DFT results

| Formula | Symmetry | Functional | Computed energy band gap [eV] | measured |
|---|---|---|---|---|
| CsNaSe | F-43m | HSE06 | 2.36 | - |
| MoSeS | Pm | LDA | 0.71 | MoSeS (P3m1): optical gap 1.78 eV (film, 1 layer, 0 K, photoluminescence of the neutral exciton) |